Calculated properties

With HSE06, we obtain for InGa2As3 (No. 44) a theoretical E_g of 0.94 eV.

With HSE06@PBE, we obtain for Hf3N4 (hafnium(IV) nitride) (No. 227) a theoretical E_g of 2.07 eV. Measurements on Hf3N4 (cubic (c-Hf3N4), I-43d) find a band gap of 1.8 eV.

Calculations on BiSb3Se3Te3 (R3m) with r2SCAN+D3(BJ) yield a theoretical E_g of 0.16 eV.

Calculations on Ga4Al2P3As3 (No. 156) (uniaxial [11-20] strain of +1%, laterally clamped) with LDA yield a theoretical E_g of 0.65 eV.

Calculations on InAlN2 (Pna21) with PBE0@PBE yield a theoretical E_g of 3.38 eV. Experiment gives Al0.5In0.5N (alloy, wurtzite, P63mc) an optical gap of 2.56 eV (film, sputtered on sapphire, degenerate n-type 10^20-10^21 cm-3, Burstein-Moss shifted).

Calculations on PdNi6Cu2Sn3 (P-3m1) with optB86b-vdW yield a theoretical E_g of 0.00 eV.

With LAK, we obtain for Co6ZrSiGe5 (No. 183) a theoretical E_g of 0.00 eV.

With HSE06@PBE, we obtain for Ta2O5 (tantalum pentoxide) (No. 55) a theoretical E_g of 4.76 eV. When Ta2O5 (phase not stated) is measured, the band gap is 3.9 eV.

With LDA, we obtain for Mo4SSe7 (No. 156) (ε_biax = -2% in the (0001) plane) a theoretical E_g of 0.78 eV.

With r2SCAN, we obtain for GeSi3 (No. 115) ((100) biaxial strain, ε_∥ = +3.6%, ε_⊥ = 0) a theoretical E_g of 0.46 eV.

Calculations on anatase (titanium dioxide) with GW (G0W0@PBE) yield a theoretical E_g of 3.56 eV. Experimentally, it has a band gap of 3.2 eV (anatase, bulk value).

With r2SCAN0, we obtain for Ga2TeSe (No. 69) (remark: doubtful: the step to a band edge, which was taken from another method's bands, may not hold here) a theoretical E_g of 1.26 eV. In the lab, GaTe0.5Se0.5 (alloy, monoclinic, C2/m) shows a band gap of 1.8 eV (nanostructure, photoluminescence).

Calculations on beta-cristobalite silica (No. 122) with HSE06@PBE yield a theoretical E_g of 7.54 eV. In experiments on SiO2 (amorphous, fused silica), the band gap is 9.0 eV (298 K).

Calculations on Li2SnO2 (P-3m1) with LDA yield a theoretical E_g of 0.73 eV.

With HSE06@PBE, we obtain for InGaP2 (No. 115) a theoretical E_g of 1.54 eV. In experiments on InGaP2 (phase not stated), the band gap is 1.8 eV.

With LDA, we obtain for SrBaHf2O6 (No. 123) a theoretical E_g of 3.53 eV.